Computed values

| compound | space group | system | theory | remark | result | experiment |
|---|---|---|---|---|---|---|
| Li2BaMg2Si2 | R-3m | - | PBEsol | - | cell volume per atom 21.9 Å3/atom | volume 22.52 Å³/atom (293 K, diffraction) |
| Sr2Cu2Ag | #71 | - | HSE06 | - | theoretical band gap 0.00 eV | - |
| Zn2SeTe | #160 | - | GW (G₀W₀@HSE06) | - | theoretical Eg (direct) 1.967 eV | ZnSe0.5Te0.5 (alloy, F-43m): band gap 2.3 eV |
| KHCl2 | #166 | - | BEEF-vdW | doubtful | hole eff. mass (directional harmonic avg.) 2.164 m_0 | - |
| ScZr4TiSi4 | #83 | - | PBEsol | without LO-TO splitting | top zone-centre optical mode 413 cm⁻¹ | - |
| InGa4As3NSb | #8 | - | PBEsol | - | E_mix (ref. InGa4As4Sb and InGa4N4Sb, both Cm) 37.68 meV atom⁻¹ | - |
| NaBZrO4 | #82 | - | HISS | - | B0 57 GPa | - |
| rock-salt CaO | Fm-3m | +1.6% uniaxial strain along [110], other dimensions held | PBEsol | - | static dielectric constant ε0 16.2 | unstrained CaO (NaCl type, Fm-3m): static permittivity 11.8 |
| In2GaP2As | #119 | - | BEEF-vdW | - | theoretical Eg (direct) 0.172 eV | - |
| CuIn2SnBi | #156 | - | MS2 | doubtful: it includes the strain energy of another functional's geometry | ΔHf 0.07 eV/atom | - |
| C2BiO3 | C2/m | -2.4% biaxial strain in the (100) plane, other dimensions held | rVV10 | - | E_strain 9.538 meV atom⁻¹; average in-plane normal stress (+ tensile, − compressive) -4.736 GPa | - |
| Ti4Ru3Al | #123 | - | PET-OMAD-S (machine-learned potential) | - | single-crystal elastic constant C44 87.43 GPa; Poisson's ratio from the Hill-averaged bulk and shear moduli 0.290; longitudinal sound speed in the polycrystalline material 6.160 km s⁻¹; speed of sound (shear waves, polycrystal) 3.352 km s⁻¹; θD from elastic constants 456.7 K | - |
| NaBeP | #194 | - | MS2 | - | theoretical band gap 1.89 eV | - |
| Ca2HfZrSb4 | #10 | - | PET-MAD-S 1.6 (machine-learned potential) | - | B0 57 GPa | - |
| Ga4AlP3Sb2 | #160 | - | r2SCAN | - | cell volume per atom 23.6 Å3/atom | - |
| CsCl-type RuSi | Pm-3m | - | LDA | - | cell volume per atom 12.2 Å3/atom | - |
| CdGaF6 | #148 | - | RPA@r2SCAN | - | ΔHf -2.07 eV/atom | - |
| HgInSe | #187 | - | PBE0-1/3 | - | theoretical band gap 1.61 eV | - |
| ScNbV4 | #216 | - | HSE06 | - | ΔHf 0.17 eV/atom | - |
| Al7P2As3Sb2 | R3m | - | HSE06 | - | cell volume per atom 23.9 Å3/atom | - |
| Sr2Cu2HfSe5 | C2/m | - | PBEsol | - | ΔHf -1.26 eV/atom | - |
| PtRh3 | P4/mmm | on the lattice of PtAu3 | r2SCAN | - | in-plane ρλ product 4.443 10⁻¹⁶ Ω m²; ρ × λ parallel to the c axis 5.964 10⁻¹⁶ Ω m² | - |
| CsNa2LaI6 | #146 | - | PBEsol | doubtful | hole eff. mass (directional harmonic avg.) 1.563 m_0 | - |
| Nb3Au | #123 | - | HSE06 | - | N(E) within ~0.2 eV of EF 0.621 states/eV per atom; avg. Fermi velocity vF 5.078 10⁵ m/s | - |